Computed values

- Cs2Na2OI2 [#139]: r2SCAN+D3(BJ) (remark: doubtful) hole effective mass (harmonic mean over directions) 2.153 m₀
- Ca2Pt2Sn [#71]: DFT (PBEsol) (remark: without LO-TO splitting) highest Γ-point phonon frequency 205 cm⁻¹
- NbZn2Ga [#123], under uniaxial strain of -0.75% in the [100] direction: DFT (LDA) calculated Eg 0.00 eV
- Ir3Pt [#123]: DFT (r2SCAN) mean atomic volume 14.5 Å³ per atom
- Cd2ZnTe3 [P3m1], -0.5% biaxial strain in the (0001) plane: hybrid DFT (HSE06) (remark: without LO-TO splitting) highest Γ-point phonon frequency 179 cm⁻¹
- CaMg2Sb2 [#164]: DFT (r2SCAN) orientation-averaged phonon thermal conductivity at 300 K 5.490 W/(m K), lattice thermal conductivity perpendicular to the c axis at 300 K 5.723 W/(m K), c-axis component of the lattice thermal conductivity tensor at 300 K 5.024 W/(m K), κl,avg (300 K, no isotope scattering) 5.565 W/(m K) [experimental value: thermal conductivity = 4.55 W/(m K) (polycrystal, 295 K, laser flash)]
- InZn3GaSe6 [#160]: PET-OMAD-S+D3(BJ) (machine-learned potential) Hill-averaged shear modulus GH 19.76 GPa, Young's modulus (Voigt–Reuss–Hill average) 53.46 GPa, elastic constant C11 94.86 GPa, elastic constant C12 48.60 GPa, elastic constant C13 39.70 GPa, elastic constant C33 98.52 GPa
- LaAuO2 [#166]: DFT (LDA) mean high-frequency relative permittivity 5.128, zero-frequency electronic refractive index (directional average) 2.264, birefringence (ne − no) -0.011